DFT results

[PET-OMat-S (machine-learned potential)] ordered Ga0.5Al0.5As (No. 156), -2.4% biaxial strain in the (0001) plane, other dimensions held: strain energy = 14.48 meV atom⁻¹, average in-plane stress (tensile positive) = -4.328 GPa
[DFT (LDA)] half-Heusler NiScSb: unit-cell edge length a = 5.981 Å, calculated density = 6.998 g/cc, mean nearest-neighbour distance = 2.590 Å; vs measured: a = 6.065 Å (MgAgAs type (half-Heusler))
[rev-vdW-DF2] Ge2SbGaTe5 (No. 156), +1.5% biaxial strain in the (0001) plane, other dimensions held: density of states N(E) averaged over approximately EF ± 0.2 eV = 0.285 states/eV per atom
[rev-vdW-DF2] Pb5Ge3O8 (Cm): cell volume per atom = 17.7 Å³/atom
[DFT-PBEsol] CoNi4Si10 (R-3m), +2% uniaxial strain along [0001], other dimensions held: mean nearest-neighbour distance = 2.320 Å, minimum first-shell coordination distance d_min of Si = 2.291 Å, longest Si bond length in the first coordination shell = 2.677 Å
[DFT-PBEsol] Pb4InTe5 (No. 139), -2% uniaxial strain along [100] (remark: doubtful: the k-mesh, or the interpolation on it, may be too coarse): density of states N(E) averaged over approximately EF ± 0.2 eV = 0.161 states/eV per atom
[PBE+U+D3(BJ)] beta-Cu2P2O7, -0.5% biaxial strain in the (100) plane (remark: not the ground state): largest local spin magnetic moment μ_spin = 0.762 Bohr magnetons
[DFT-PBEsol] Ta2WCo9 (R3m), +0.75% uniaxial strain along [0001]: unit-cell edge length a = 5.060 Å, unit-cell edge length c = 18.56 Å, calculated density = 13.03 g/cc, mean nearest-neighbour distance = 2.453 Å, minimum first-shell coordination distance d_min of Ta = 2.530 Å, longest Ta bond length in the first coordination shell = 2.595 Å
[MACE-MPA-0 (machine-learned potential)] AuCuFe2Sb2 (P-4m2): lowest zone-center optical phonon frequency (negative if imaginary) = 60.52 cm⁻¹
[DFT (LDA)] ordered GeZr0.5Ti0.5O3 (No. 25) (remark: doubtful): reciprocal of the direction-averaged inverse hole effective mass = 0.614 m_e
[revPBE] Sn3HfO8 (No. 111), at 4 GPa (remark: doubtful): reciprocal of the direction-averaged inverse hole effective mass = 1.445 m_e
[vdW-DF] Ag4NCl (No. 187) (remark: doubtful: it includes the strain energy of another functional's geometry): enthalpy of formation = 0.56 eV per atom
[DFT-PBEsol] HfFeGe (P-62m): calculated density = 11.59 g/cc, mean nearest-neighbour distance = 2.512 Å, unit-cell edge length a = 6.438 Å, unit-cell edge length c = 3.676 Å, average distance from the Hf site to its 15 nearest neighbors = 2.960 Å; vs measured: a = 6.57 Å (Guinier powder X-ray diffraction)
[DFT (r2SCAN)] PdPtSi2 (No. 31), -1.5% uniaxial strain along [010]: longest Si bond length in the first coordination shell = 2.814 Å, mean ε_trans = 0.465 %
[SevenNet-l3i5 (machine-learned potential)] Pb2Ru3La (No. 191): C44 = 34.49 GPa
[DFT (r2SCAN)] Pb3HgVP4 (P-43m), at 8 GPa: cell volume per atom = 24.5 Å³/atom